DFT results

At the LDA level, IrLa2Rh (Fm-3m, #225) (remark: doubtful) shows an average band velocity magnitude at EF of 3.466 10⁵ m/s.
Measurements on GeP (C2/m) find a band gap of 0.9 eV. At the r2SCANh level, GeP (P-3m1) shows a calculated direct band gap of 1.335 eV.
At the PBEsol level, B2InMo4P (P-6m2, #187) (remark: without LO-TO splitting) shows a maximum zone-center phonon frequency (no LO-TO splitting) of 658 1/cm.
In the lab, unstrained Co2GaMn (L21, Fm-3m) shows an ordered moment of 3 μB (for Mn). At the PBEsol level, Heusler Co2GaMn (Fm-3m, #225) ([111] axis strained uniaxially by +1.5%) shows an average DOS within approximately ±0.2 eV of the Fermi level of 0.569 states/eV per atom, an average band velocity magnitude at EF of 1.891 10⁵ m/s, a spin polarization P close to the Fermi level of 73.94 %, a largest atomic spin magnetic moment of 2.656 μB, an E_strained − E_unstrained of 2.926 meV atom⁻¹ and a longitudinal stress in uniaxial tension (+) or compression (−) of 5.432 GPa.
At the r²SCAN level, Cd6Se5Te (P3m1, #156) shows a calculated electronic band gap of 0.50 eV.
According to HSE06, MgCdHg2Te4 (I-42m) has a calculated direct band gap of 1.051 eV.
At the HSE06 level, C6Ge5W (C222, #21) shows an average DOS within approximately ±0.4 eV of the Fermi level of 0.258 states/eV per atom.
According to HSE06, orthorhombic nickel germanide (+2% strain along the [001] axis, no transverse cell relaxation) has an average DOS within approximately ±0.2 eV of the Fermi level of 0.214 states/eV per atom, an E_strained − E_unstrained of 3.155 meV atom⁻¹ and a longitudinal stress in uniaxial tension (+) or compression (−) of 4.040 GPa.